First-principles data

sodium zinc antimonide in P4/nmm, (100) surface plane, thickness t = 11.0 Å; WC; surface energy 0.51 J/m2
RbNaH2 in P4/mmm; DFT-PBE; highest zone-centre vibration of the computed cell 784.8 cm⁻¹
PdTiMoS6 in Cm, sheet, 1 layer; r2SCAN+rVV10; calculated band gap 0.00 eV
YSc2N3 in Pmmm; DFT-PBEsol; lattice constant a 3.254 Å; lattice constant b 4.616 Å; lattice constant c 9.785 Å
LaZnSbO, slab cut parallel to the (100) plane, thickness t ≈ 8 Å (ordered-cell indices), As substitution at the outermost Sb sites; WC; electron affinity 2.16 eV
D03 TaW3; rSCAN; volume 16.3 Å³/atom
K2PtCl6-type Rb2WCl6; DFT-r2SCAN; lattice constant a 9.952 Å; vs measured: a = 9.957 Å (293 K, diffraction)
PbSnSSe in R3m, substitutional Bi on the Sn site (Bi(Sn)), 1 in every 7 substituted; BLYP (remark: doubtful: it includes the strain energy of another functional's geometry); substitution energy 0.94 eV
Sn3SiO8 in C2/m, neutral O vacancy (V(O)) (next to 1 Si), 36-atom supercell, referenced to the pure elements; DFT-PBE; formation energy 3.63 eV
Rb2PdC2 in P-3m1, (11-20) surface plane, thickness t = 10.9 Å; DFT-r2SCAN; ionization energy 2.28 eV
InAlPSb in R3m, (11-20) surface plane, thickness t = 8.5 Å; r2SCAN+D3(BJ); ionization energy 5.31 eV
K4CdAs2 in R-3m, substitutional Ba on the K site (Ba(K)) (10-fold site), 1 in every 16 substituted; LAK (remark: doubtful: it includes the strain energy of another functional's geometry); substitution energy -0.29 eV